DFT results

compound & symmetry & case & lab value & theory & remark & cell volume per atom [Å³ per atom] \\
\hline
K2S & Fm-3m & at 8 GPa & K2S (Fm-3m) at ambient pressure: volume = 33.65 Å³/atom (diffraction) & PBE+D3 & - & 26.5 \\
Al (aluminum) & - & +2% [001] uniaxial strain & unstrained Al (Fm-3m): volume = 16.60 Å³/atom (diffraction) & PET-OMAD-S (machine-learned potential) & - & 16.3 \\
orthorhombic LiC & Immm & - & volume = 11.99 Å³/atom (diffraction) & r2SCAN & - & 11.6 \\
PbTiO3 & P4mm & - & volume = 12.62 Å³/atom (298 K, diffraction) & PBE & doubtful: it relaxed to a cell whose proportions differ from the given one's by over 8% & 14.1 \\
Pt (platinum) & - & +1.5% [110] uniaxial strain & unstrained Pt (Fm-3m): volume = 15.09 Å³/atom (diffraction) & AM05+SOC & - & 15.0 \\
AlB2-type YB2 & P6/mmm & - & volume = 12.12 Å³/atom (diffraction) & PBEsol & - & 11.8 \\
GaAlP2 & P-4m2 & -1% biaxial strain in the (001) plane & - & SevenNet-0 (machine-learned potential) & - & 20.7 \\
WC-type zirconium monosulfide & - & - & ZrS (P4/nmm): volume = 19.88 Å³/atom (diffraction) & LDA & - & 16.9 \\
B2 MgTl & Pm3̄m & - & volume = 23.88 Å³/atom (diffraction) & PET-OMAD-S (machine-learned potential) & - & 23.5 \\
layered LiRhO₂ & - & - & - & PBEsol & - & 9.3 \\
orthorhombic BaSn & Cmcm & - & volume = 38.53 Å³/atom (diffraction) & PET-OMat-S (machine-learned potential) & - & 40.8 \\
antiperovskite Ni3CdC & Pm-3m & - & - & MACE-MPA-0 (machine-learned potential) & - & 11.5 \\